{"formula": "orthorhombic As4Be2SbTa", "sg": "Pmm2, orthorhombic", "xc": "DFT (PBEsol)", "volume [Å³/atom]": 21.7}
{"formula": "rhombohedral AlIn5N6", "sg": "R3, rhombohedral", "xc": "TPSS", "volume [Å³/atom]": 14.9}
{"formula": "NbSi7C4Ge4", "sg": "P3m1", "xc": "DFT (PBEsol)", "volume [Å³/atom]": 14.7}
{"formula": "tetragonal Ca2O6RuTi", "sg": "I4/m, tetragonal", "xc": "DFT (PBE)", "volume [Å³/atom]": 11.6}
{"formula": "rhombohedral bismuth ferrite", "sg": "R3c, rhombohedral", "experimental value": "volume = 12.40 Å³/atom (10 K, diffraction)", "xc": "DFT (PBE)", "volume [Å³/atom]": 12.8}
{"formula": "tetragonal As3Ga2In4Sb3", "sg": "P-4m2, tetragonal", "case": "under uniaxial strain of +2% in the [110] direction", "xc": "PET-OMAD-S (machine-learned potential)", "volume [Å³/atom]": 29.5}
{"formula": "trigonal V2N (divanadium nitride)", "sg": "P-3m1, trigonal", "xc": "DFT (PBEsol)", "volume [Å³/atom]": 10.3}
{"formula": "tetragonal Mg3S2Se", "sg": "I-4m2, tetragonal", "xc": "DFT (PBE)", "volume [Å³/atom]": 24.9}